Simulation summary

| formula | symmetry | system | functional | result | experiment |
|---|---|---|---|---|---|
| rhombohedral Rb3CuO2 (rubidium copper oxide) | R-3c | [0001], [11-20] shear strain component = +2.25% | HSEsol | calculated band gap 2.9 eV | - |
| cubic CsI (cesium iodide) | Fm-3m | under biaxial strain of -1.5% in the (001) plane | PET-MAD-S 1.6 (machine-learned potential) | volume 57 Å^3/atom | unstrained CsI (Pm-3m): volume 47.62 Å³/atom (diffraction) |